formula & symmetry & case & functional & V/N [Å³/atom] & experiment \\
\hline
ordered Mg$_{0.4}$Zn$_{0.6}$O & Imm2, no. 44 & +0.5% equibiaxial strain in (010) & rigid-ion Morse (force field) & 11.9 & - \\
Bi$_{12}$LaOs$_{4}$ & Im$\bar{3}$, no. 204 & - & PET-MAD-S 1.6 (machine-learned potential) & 27.1 & - \\
rubidium lithium bismuth chloride (Rb2LiBiCl6) & P4/mmm, no. 123 & - & PBEsol & 30.2 & - \\
Cl$_{5}$Hf$_{2}$SiSr$_{2}$ & Immm, no. 71 & - & PET-OMAD-S (machine-learned potential) & 23.6 & - \\
CN$_{5}$Nb$_{6}$ & P2/m, no. 10 & - & PBEsol & 10.6 & - \\
Fe$_{2}$MnNi$_{9}$ & P$\bar{3}$m1, no. 164 & +1.5% equibiaxial strain in (0001) & SevenNet-0 (machine-learned potential) & 11.3 & - \\
Ga6N5P & P3m1 & - & r2SCAN & 12.7 & - \\
AgCl$_{2}$Rb & P$\bar{3}$m1, no. 164 & - & r2SCAN & 27.4 & - \\
K$_{2}$S$_{3}$ & Cmc2$_{1}$, no. 36 & -1.5% equibiaxial strain in (001) & WC & 25.8 & unstrained K2S3 (Cmc21): volume = 27.08 Å³/atom (diffraction) \\
AlMo$_{2}$W & Ama2, no. 40 & [001] axis strained uniaxially by -2.4% & EAM (force field) & 16.4 & - \\
NaFeO2 & C2/m & +1.6% biaxial strain in the (100) plane & SevenNet-l3i5 (machine-learned potential) & 11.2 & unstrained NaFeO2 (Pna21): volume = 13.60 Å³/atom (diffraction) \\
ordered W$_{0.5}$Mo$_{0.5}$ & Ama2, no. 40 & [010] axis strained uniaxially by +2.4% & PBE & 16.4 & - \\
L10 AuCu & P4/mmm, no. 123 & +2% equibiaxial strain in (001) & PET-OMat-S (machine-learned potential) & 14.9 & unstrained AuCu (P4/mmm): volume = 14.39 Å³/atom (diffraction) \\
ordered In$_{1.5}$Al$_{1.5}$N$_{2}$As & P3m1, no. 156 & +1.5% equibiaxial strain in (0001) & PBEsol & 17.0 & - \\
AuGaSe$_{2}$ & P3m1, no. 156 & - & LDA & 24.4 & - \\
α-PbF2 & Pnma & - & r²SCAN+SOC & 16.0 & volume = 16.01 Å³/atom (diffraction) \\
Al$_{2}$Au$_{3}$GaTe$_{6}$ & Cm, no. 8 & - & PET-OMat-S (machine-learned potential) & 31.8 & - \\
Sc5In2N7 & I4/mmm & -2% biaxial strain in the (110) plane & PBE & 11.7 & - \\
SSeZr & P$\bar{3}$m1, no. 164 & - & PBE+D3(BJ) & 23.0 & - \\
O$_{6}$PbSiTi$_{2}$ & P4/mmm, no. 123 & - & MACE-MPA-0 (machine-learned potential) & 12.1 & - \\
MoNbS$_{4}$ & P$\bar{6}$m2, no. 187 & +2% equibiaxial strain in (0001) & LDA & 18.1 & - \\
Ba2TiSnO6 & P4/mmm & - & MACE-MPA-0 (machine-learned potential) & 13.8 & - \\
Ge$_{3}$N$_{4}$ & I$\bar{4}$3d, no. 220 & at 4 GPa & PBEsol & 11.0 & - \\
Ba$_{2}$O$_{12}$Ti$_{3}$Zr$_{2}$ & R$\bar{3}$, no. 148 & [11$\bar{2}$0] axis strained uniaxially by +1.5% & rigid-ion Morse (force field) & 13.3 & - \\
B$_{2}$InN$_{3}$ & Amm2, no. 38 & - & rev-vdW-DF2 & 10.8 & - \\
Hg3SeTe2 & I-4m2 & - & LDA & 31.9 & - \\
FeB-type SiTi & Pnma, no. 62 & [001] axis strained uniaxially by -1.5% & AM05 & 14.4 & - \\
trigonal Te & - & +3% equibiaxial strain in (0001) & PBE+D3(BJ) & 32.9 & unstrained Te (P3221): volume = 33.77 Å³/atom (diffraction) \\
P$_{2}$Zn$_{3}$ & Ia$\bar{3}$, no. 206 & at 10 GPa & PBEsol & 16.2 & P2Zn3 (P42/nmc) at ambient pressure: volume = 18.59 Å³/atom (diffraction) \\
AlGa$_{5}$P$_{6}$ & P3m1, no. 156 & [1$\bar{1}$00] axis strained uniaxially by -0.5% & GFN1-xTB (tight binding) & 22.3 & - \\
tetragonal WMoCuAl5 & P4/mmm, #123 & -1.5% isotropic strain within the (110) plane & SevenNet-l3i5 (machine-learned potential) & 14.5 & - \\
MoSi$_{6}$W$_{2}$ & C222, no. 21 & +1.2% equibiaxial strain in (100) & PBEsol & 13.5 & - \\